## AgLaI4 in Pmc21, on the lattice of NaLaI4
DFT (LDA) results
mean NN distance: 2.882 Å
mean Ag-site bond distance (CN = 7): 3.200 Å

## PtTl$_{2}$ in I4/mcm
PET-OMat-S (machine-learned potential) results
compression modulus: 57 GPa

## B$_{6}$N$_{5}$Sb in R32
GLLB-SC results
hole effective mass (harmonic mean over directions): 0.386 m_e

## bcc iron
SevenNet-0 (machine-learned potential) results
atomic volume: 11.5 A^3/atom
observed: volume = 11.77 Å³/atom (300 K, diffraction)

## W3N8 in Cmmm, +1% biaxial strain in the (100) plane
DFT-PBE results
lattice parameter a: 6.624 Å
lattice parameter b: 10.51 Å
cell parameter along the c axis: 3.942 Å
crystallographic density D$_{x}$: 8.028 g/cm3
mean NN distance: 1.979 Å
minimum first-shell distance around W: 1.971 Å

## HfSi5N8 in Pm
GFN1-xTB (tight binding) results
remark: without LO-TO splitting
highest-frequency Γ mode without LO–TO splitting: 964 cm⁻¹

## BiPdPtSb in P3m1
MACE-MPA-0 (machine-learned potential) results
remark: without LO-TO splitting
highest-frequency Γ mode without LO–TO splitting: 164 cm⁻¹

## SrPbTi2O6 in P4mm
HSE03 results
calculated energy band gap: 2.64 eV
observed: Pb0.5Sr0.5TiO3 (alloy): optical gap = 3.55 eV (film)

## C$_{2}$N$_{3}$Nb$_{2}$Ti$_{3}$ in Imm2
DFT-PBEsol results
calculated energy band gap: 0.00 eV

## As$_{2}$CaZn$_{2}$ in P$\bar{3}$m1
DFT-PBEsol results
crystallographic density D$_{x}$: 5.220 g/cm3
mean NN distance: 2.598 Å
lattice parameter a: 4.126 Å
cell parameter along the c axis: 6.921 Å
mean As-site bond distance (CN = 4): 2.524 Å
observed: density = 5.06 g/cm³ (CaAl2Si2 type, X-ray density, X-ray diffraction), a = 4.162, c = 7.01 Å (CaAl2Si2 type, X-ray diffraction)

## CCrHfN in P3m1
PET-OMat-S (machine-learned potential) results
compression modulus: 292 GPa

## GeNa$_{2}$O$_{2}$ in P2$_{1}$2$_{1}$2$_{1}$
DFT-PBEsol results
compression modulus: 41 GPa